| Crystal | Space group | Theory | Remark | Formation enthalpy [eV per atom] | measured |
|---|---|---|---|---|---|
| rhombohedral indium gallium oxide InGaO3 | No. 146 | PBE | doubtful: it includes the strain energy of another functional's geometry | -1.60 | - |
| monoclinic Pb3C2Ge | No. 4 | PET-MAD-S 1.6 (machine-learned potential) | - | 1.11 | - |
| orthorhombic Na2ZnSiO4 | No. 20 | LDA | doubtful: it includes the strain energy of another functional's geometry | -2.50 | - |
| rhombohedral In2BAl2As5 | No. 160 | LDA | doubtful: it includes the strain energy of another functional's geometry | -0.09 | - |
| hexagonal TiSiO4 | No. 186 | rSCAN | doubtful: it includes the strain energy of another functional's geometry | -3.12 | - |
| monoclinic osmium iron oxide Os2FeO6 | No. 14 | PBE+U | - | -1.48 | - |
| CsCl-type CsBr | Pm-3m | r2SCAN | - | -2.12 | formation enthalpy = -405.8 kJ/mol (298.15 K, evaluated thermochemical data) |
| Cr2NBr | P3m1 | PBE | doubtful | -0.20 | - |
| Nb3Au | Pm-3n | vdW-DF-cx | doubtful: it includes the strain energy of another functional's geometry | -0.09 | - |
| Fe3ZnN | Pm-3m | PBE | - | -0.12 | - |
| trigonal intermetallic NiAl2 | No. 164 | LDA | - | -0.33 | - |
| HfMoSe2Te2 | P2/m | PET-OMAD-S (machine-learned potential) | doubtful: it includes the strain energy of another functional's geometry | -0.61 | - |